Simulation summary

GFN1-xTB (tight binding) gives AlB3N4 (Pm) (-0.5% uniaxial strain along [001]) a calculated smallest valence-to-conduction band gap at the same k-point of 0.944 eV. HSE06 hybrid DFT gives Cd4S3Se (I4/mmm) (+1% uniaxial strain along [100]) a calculated smallest valence-to-conduction band gap at the same k-point of 1.677 eV, a strain energy per atom of 0.612 meV per atom and a tension-positive uniaxial stress of 0.924 GPa. HSE06 hybrid DFT predicts that BaThF6 (Fm-3m) has a calculated smallest valence-to-conduction band gap at the same k-point of 8.363 eV. WC gives Ga3P2Sb (P-4m2) (on the lattice of Al3P2Sb) a calculated smallest valence-to-conduction band gap at the same k-point of 0.400 eV. In experiments on Ga3P2Sb (alloy, F-43m), the band gap is 1.7 eV (film, spectroscopic ellipsometry). DFT (PBEsol) gives rhombohedral AlB₂GaN₄ (No. 160) (+2% equibiaxial strain in (0001)) a calculated smallest valence-to-conduction band gap at the same k-point of 3.537 eV. DD-RSH-CAM gives trigonal BrCsO₆Pd (No. 149) a calculated smallest valence-to-conduction band gap at the same k-point of 4.847 eV. GW (G0W0 from HSE06) gives orthorhombic aluminium antimonate (AlSbO₄) (No. 63) a calculated smallest valence-to-conduction band gap at the same k-point of 4.316 eV. WC gives rhombohedral ordered Mg₀.₅Zn₀.₅Se (No. 160) a calculated smallest valence-to-conduction band gap at the same k-point of 1.511 eV.